Computed values

Experiment gives unstrained MgO (periclase, Fm-3m) a density of 3.6 g/cm³ (specific gravity). Calculations on magnesium oxide (MgO) (+1.2% biaxial strain in the (001) plane) with DFT-PBE yield a density of 3.439 g/cm³, a mean nearest-neighbour distance of 2.107 Å, a shortest O–X distance (X in the first shell) of 2.107 Å, a longest center-to-vertex distance in the O coordination polyhedron of 2.149 Å and an out-of-plane strain ε_⊥ for the (001) orientation of -0.767 %.

Calculations on ordered AlTa0.5Nb0.5N2O (#1) with HSE06@PBE yield a calculated band gap of 4.30 eV.

Calculations on Ge2BiGaTe5 (#156) with DFT (LDA) yield a cell volume per atom of 27.6 Å³ per atom.

In the lab, Ge (Fd-3m) shows a volume of 22.64 Å³/atom (298 K, diffraction). Calculations on hexagonal-diamond germanium (#194) with DFT-PBE yield a cell volume per atom of 23.9 Å³ per atom.

Calculations on L21 Co2VSi with DFT-PBE yield an electronic DOS in a window of about ±0.2 eV centered on the Fermi energy of 0.875 states/eV per atom, a Fermi-surface average of v_F of 1.958 10⁵ m/s, a spin polarization P close to the Fermi level of 56.81 % and a maximum atom-resolved spin moment of 1.058 Bohr magnetons.

With r2SCAN+rVV10, we obtain for La5ScO9 (P3m1) (remark: doubtful: it includes the strain energy of another functional's geometry) a formation energy per atom of -3.75 eV atom⁻¹.

Experiment gives K2TiCl6 (Fm-3m) a = 9.78 Å (cubic) and a density of 2.4 g/cm³ (298 K). With DFT-PBEsol, we obtain for vacancy-ordered double perovskite potassium hexachlorotitanate (#225) a cell parameter a of 9.716 Å, a density of 2.453 g/cm³, a mean nearest-neighbour distance of 2.578 Å, a shortest Ti–X distance (X in the first shell) of 2.333 Å and a longest center-to-vertex distance in the Ti coordination polyhedron of 2.333 Å.

Calculations on PdCo2 (#164) (+1.5% biaxial strain in the (0001) plane) with DFT (LDA) yield an electronic DOS in a window of about ±0.2 eV centered on the Fermi energy of 0.915 states/eV per atom, a Fermi-surface average of v_F of 3.598 10⁵ m/s, a spin polarization P close to the Fermi level of -58.78 %, a maximum atom-resolved spin moment of 1.694 Bohr magnetons, an E_strain of 7.735 meV/atom and a mean in-plane normal stress in the tension-positive convention of 6.724 GPa.

Calculations on CdBa2TeS6 (#87) (at 4.5 GPa) with DFT-PBEsol yield a cell volume per atom of 23.8 Å³ per atom.

As measured, YN (Fm-3m) has a smallest direct gap of 1.45 eV (powder, optical absorption edge). With PW91, we obtain for B1 yttrium nitride a calculated smallest direct gap of 0.620 eV.

Calculations on In7Sb5As2 (R3m) with PET-OMAD-S (machine-learned potential) yield an elastic constant C44 of 18.36 GPa.

Calculations on Ni2Fe5 (#12) (+2.4% biaxial strain in the (001) plane, other dimensions held) with DFT-PBE (remark: doubtful) yield an E_strain of 16.31 meV/atom.

Calculations on NaCl-type barium selenide with DFT-r2SCAN yield a ν (Hill average) of 0.249, an isotropic aggregate V_P of 3.785 km/s, a v_t (polycrystal) of 2.189 km/s and an elastic-constant Debye temperature T_D of 216.8 K.

Calculations on Mg3F2Br4 (#139) (-1.2% biaxial strain in the (001) plane) with DFT-PBEsol yield a hole effective mass m_h* harmonically averaged over directions of 1.327 m0, an E_strain of 1.642 meV/atom and a mean in-plane normal stress in the tension-positive convention of -0.829 GPa.

Experiment gives Rb3CuO2 (P21/c) a volume of 23.79 Å³/atom (diffraction). With PET-OMAD-S (machine-learned potential), we obtain for Rb3CuO2 (R-3c) a cell volume per atom of 22.8 Å³ per atom.

With DFT-PBEsol, we obtain for Tl2TaNbO6 (P4/mmm) (+1% uniaxial strain along [110]) an average transverse strain of -0.290 %.